Computed values

O2 Si1 (C2/c) ((010) biaxial strain, ε = +0.8%) was studied in MACE-MPA-0 (machine-learned potential), where its average volume per atom equals 16.1 Å^3/atom. In experiments on unstrained O2 Si1 (C2/c), the volume is 17.22 Å³/atom (diffraction). Within PET-MAD-S 1.6 (machine-learned potential), Pb1 Pd1 Ru1 Zn1 (P4mm) ((001) biaxial strain, ε = -1.6%) is found to have an average volume per atom of 16.1 Å^3/atom. Within PW91, rock-salt ScN (Fm-3m) is found to have an average volume per atom of 11.5 Å^3/atom. Experimentally, ScN (Fm-3m) has a volume of 11.39 Å³/atom (diffraction). Within optB88-vdW, Si1 Sn1 (R-3m) is found to have an average volume per atom of 28.2 Å^3/atom. Mo1 O6 W1 (Cmcm) was studied in PBEsol, where its average volume per atom equals 13.9 Å^3/atom. Within revPBE, Al (Fmmm) is found to have an average volume per atom of 18.9 Å^3/atom. When Al (Fm-3m) is measured, the volume is 16.60 Å³/atom (diffraction). Within PBE, Mo1 W1 (Cmmm) is found to have an average volume per atom of 16.0 Å^3/atom. trigonal Te (P3_121) ((0001) biaxial strain, ε = -1%) was studied in PBE, where its average volume per atom equals 34.6 Å^3/atom. Experiment gives unstrained Te (P3121) a volume of 33.99 Å³/atom (diffraction). C4 Cr3 Nb3 (P-3m1) (under 5 GPa) was studied in PBEsol (remark: doubtful), where its average volume per atom equals 11.1 Å^3/atom. GaAl5P3As3 (P3m1) (+2% biaxial strain in the (0001) plane) was studied in PET-OMat-S (machine-learned potential), where its average volume per atom equals 22.9 Å^3/atom. Co2 Fe3 O5 (R-3m) (uniaxially strained by -0.5% along [0001]) was studied in PBEsol, where its average volume per atom equals 9.4 Å^3/atom. Within LAK, Mg1 O2 (Pa-3) is found to have an average volume per atom of 9.5 Å^3/atom. Within PET-OMAD-S (machine-learned potential), O6 Sc1 Y3 (R3) is found to have an average volume per atom of 13.5 Å^3/atom. SnZn4S3Se2 (R3m) was studied in PET-MAD-S 1.6+D3(BJ) (machine-learned potential), where its average volume per atom equals 22.7 Å^3/atom. Within SevenNet-0 (machine-learned potential), Ga3PAs2 (Imm2) is found to have an average volume per atom of 22.7 Å^3/atom. Within PBEsol, Ag2 P1 Se1 (R-3m) is found to have an average volume per atom of 18.3 Å^3/atom.